the monoclinic KSbSe₂ (001) surface (P2/c, monoclinic) (film thickness 12.5 Å) was studied in DFT (PBEsol), where its IP equals 4.97 eV.

The (111) surface of Ni (Fm-3m) (8.0 Å film) was studied in AM05, where its surface energy per unit area equals 2.64 J/m^2. In the lab, Ni (Fm-3m) shows a mean surface energy of 1.9 J/m².

Within PBEsol+D3, the trigonal MgCdZnTe₃ (112̄0) surface (P3m1, trigonal) (film thickness 9.1 Å) is found to have a theoretical Eg of 1.76 eV.

Within rev-vdW-DF2, the V_N⁰ defect (next to 3 Mo and 1 W) in trigonal ordered W₀.₅Mo₀.₅N (P3m1, trigonal) (supercell of 36 atoms) is found to have a D(E) averaged from about 0.4 eV below to about 0.4 eV above EF of 0.663 states/eV per atom.

The (11-20) surface of Co2NiSi6 (P-3m1) (5.7 Å film) was studied in DFT-LDA, where its vacuum work function equals 4.92 eV.

tetragonal TiSnSi₂S₈ (P4̄2m, tetragonal) was studied in PBE0 (remark: doubtful: it includes the strain energy of another functional's geometry), where its mixing energy relative to SnSiS₄ and TiSiS₄ in the P4̄m2 structure equals 3.925 meV per atom.

Within DFT (PBEsol), the neutral vanadium self-interstitial in K2NiF4-type Sr₂VO₄ (35-atom cell, chemical potentials of the pure elements) is found to have a ΔEf of 4.52 eV.

the monoclinic ordered Rb₀.₄K₀.₆Cl (010) surface (C2/m, monoclinic) (film thickness 8.0 Å) was studied in DFT (PBEsol), where its surface energy per unit area equals 0.20 J/m^2.

the tetragonal CuMnAs (100) surface (P4/nmm, tetragonal) (film thickness 5.3 Å) was studied in DFT (PBEsol) (remark: not the ground state), where its net spin moment equals 1.16 μ_B/atom.

Within DFT (PBEsol), the Liᵢ⁰ defect in rhombohedral Li (R3̄m, rhombohedral) (36-atom supercell at +2% (111) epitaxial strain) is found to have a largest host-atom relaxation distance of 0.937 Å.

Within DFT (PBEsol), macedonite (PbTiO₃) is found to have an a-axis length of 3.875 Å, a lattice parameter c of 4.190 Å, a ρ of 7.998 g/cc, a mean nearest-neighbor separation of 1.999 Å and an average nearest-neighbor distance around Pb (CN = 8) of 2.645 Å. Experimentally, it has a = 3.896, c = 4.144 Å (tetragonal perovskite, 298 K) and a density of 7.82 g/cm³ (macedonite, tetragonal perovskite).

Within vdW-DF-cx, monoclinic ordered Sc₀.₅In₀.₅N (Cm, monoclinic) (remark: doubtful: it includes the strain energy of another functional's geometry) is found to have a formation energy of -1.18 eV/atom.

Within DFT (PBEsol), the tetragonal KNi₂Se₂ (100) surface (I4/mmm, tetragonal) (film thickness 5.8 Å) is found to have a D(E) averaged from about 0.2 eV below to about 0.2 eV above EF of 1.176 states/eV per atom.

The (110) surface of Cs2NaInCl6 (Fm-3m) (7.4 Å film) was studied in r2SCAN meta-GGA, where its theoretical Eg^dir equals 3.897 eV. In experiments on bulk Cs2NaInCl6 (Fm-3m), the optical gap is 4.9 eV (powder, UV-vis absorption).

B6As (R-3m) was studied in DFT-LDA, where its theoretical largest eigenvalue gap in the neighborhood of the Fermi level equals 2.661 eV and its theoretical HOMO-LUMO gap equals 2.661 eV. In the lab, B6As (R-3m) shows a band gap of 3.47 eV.

The (11-20) surface of SnSiC2 (R3m) (10.0 Å film) was studied in DFT (PBEsol), where its surface energy per unit area equals 2.02 J/m^2.